Simulation summary

NbTi3C4 [Pmmm], -2.4% biaxial strain in the (001) plane
functional: GGA-PBEsol
lattice constant a: 2.998 Å
lattice constant b: 4.232 Å
lattice constant c: 6.218 Å
density: 5.990 g/cm³
mean distance to the nearest neighbour: 2.116 Å
shortest distance from Ti to its first shell of neighbours: 2.116 Å

ZnWO4 [P2/c], +2% biaxial strain in the (100) plane
functional: GGA-PBE
energy relative to the unstrained cell: 6.141 meV/atom
mean in-plane stress, positive in tension: 4.488 GPa

Ga6In2Te3Se5 [P3m1, trigonal], at 0.5 GPa
functional: PBE+D3(BJ)
hole mass (harmonic mean over directions): 0.110 m_e

CdNiSi2O6 [C2/c]
functional: WC
magnetic moment: 0.20 μB per atom

GeBiInTe4 [I-4m2, tetragonal], at 6 GPa
functional: MACE-MPA-0 (machine-learned potential)
volume: 29.3 Å³ per atom

RhTi [Pm-3m, cubic], at the lattice parameters of TiCo
functional: GGA-PBE
computed band gap: 0.00 eV
observed: unstrained RhTi (phase not stated): band gap = 0 eV (a metal, no gap)

Sb2Ge2Se2S3 [P3m1, trigonal]
functional: DFT-LDA
volume: 22.0 Å³ per atom

Al2Ga2ScN5 [R3m, rhombohedral], at 5 GPa
functional: GGA-PBEsol
electron effective mass: 0.25 electron masses

Al3Sc2BN6 [Cm, monoclinic]
functional: GGA-PBEsol
computed band gap: 2.83 eV

Cd2Sc [I4_1/amd, tetragonal]
functional: DFT-LDA
remark: doubtful: it includes the strain energy of another functional's geometry
formation energy: -0.21 eV per atom

Fe16Nb6Si7 [Fm-3m, cubic]
functional: GGA-PBE
largest spin moment on one atom: 0.000 μB

ScYSb4 [Amm2, orthorhombic], under biaxial strain of -1.2% in the (100) plane
functional: GGA-PBE
longest distance from Sc to its first shell of neighbours: 3.208 Å

SiGe7 [Amm2]
functional: HSE
computed band gap: 0.55 eV

MgZn2-type Re2Y
functional: PET-MAD-S 1.6 (machine-learned potential)
formation energy: -0.25 eV per atom
observed: formation enthalpy = -32.45 kcal/mol (298 K)

AlInO3 [R32, rhombohedral]
functional: rSCAN
computed smallest direct gap: 3.562 eV

molybdenum phosphide (MoP) [Fm-3m, cubic]
functional: PET-MAD-S 1.6 (machine-learned potential)
volume: 15.2 Å³ per atom
observed: MoP (P-6m2): volume = 14.35 Å³/atom (diffraction)

BeCd2ZnSe4 [Pm], -0.75% biaxial strain in the (100) plane
functional: PET-MAD-S 1.6 (machine-learned potential)
volume: 23.9 Å³ per atom

Mo2W2S5Se3, atomically thin sheet
functional: GFN1-xTB (tight binding)
remark: doubtful
hole mass (harmonic mean over directions): 1.511 m_e

AlGaInSb3 [Cm, monoclinic]
functional: SevenNet-0 (machine-learned potential)
formation energy: -0.15 eV per atom

scandium tantalate (ScTaO4) [Cmmm, orthorhombic]
functional: MACE-MPA-0 (machine-learned potential)
shear modulus (Hill average): 89.83 GPa
Young's modulus (Hill average): 232.3 GPa
Poisson's ratio (Hill average): 0.293
longitudinal speed of sound in a polycrystal: 6.824 km/s
transverse speed of sound in a polycrystal: 3.691 km/s
elastic Debye temperature: 533.2 K

ScNbO4 [P-4m2]
functional: optB86b-vdW
hole mass (harmonic mean over directions): 1.278 m_e

TiZrBa2O6 [Fm-3m, cubic], under biaxial strain of +1% in the (001) plane
functional: PET-OMat-S (machine-learned potential)
volume: 14.3 Å³ per atom

TiZr2GeO8 [Cm, monoclinic], +3% biaxial strain in (100), no Poisson relaxation
functional: TPSS
computed smallest direct gap: 3.509 eV

NbSn2ScO6 [Amm2, orthorhombic]
functional: MACE-MPA-0 (machine-learned potential)
remark: without LO-TO splitting
highest zone-center phonon: 682 cm⁻¹

K2BiAsSnS6 [P3]
functional: r²SCAN
lattice constant a: 6.829 Å
lattice constant c: 7.386 Å
density: 3.747 g/cm³
mean distance to the nearest neighbour: 2.566 Å

ordered Cd0.25Hg0.75Te [P-4m2, tetragonal]
functional: r²SCAN+D4
volume: 35.0 Å³ per atom

Ga4Ni9Mn3 [P4/mmm, tetragonal], under biaxial strain of +0.8% in the (001) plane
functional: GGA-PBE
density of states within about 0.4 eV of the Fermi level: 0.617 states/eV per atom
spin polarisation near the Fermi level: -19.41 %
largest spin moment on one atom: 3.400 μB
energy relative to the unstrained cell: 0.608 meV/atom
mean in-plane stress, positive in tension: 0.895 GPa

arsenic trisulfide (As2S3), atomically thin sheet
functional: GGA-PBEsol
lattice constant a: 4.152 Å
lattice constant b: 11.38 Å
mean distance to the nearest neighbour: 2.267 Å
height between the outermost atoms: 2.674 Å

In3BP4 [P-43m, cubic]
functional: PET-OMat-S (machine-learned potential)
bulk modulus: 74 GPa

SiGe [P3m1], +2.4% uniaxial strain along [11-20]
functional: DFT-LDA
energy relative to the unstrained cell: 5.653 meV/atom
uniaxial stress, positive in tension: 3.618 GPa

ZnPbSe2, atomically thin sheet
functional: GGA-PBE
remark: doubtful
ionization energy: 6.06 eV

CoTiO2Br2, sheet
functional: GGA-PBEsol
magnetic moment: 0.49 μB per atom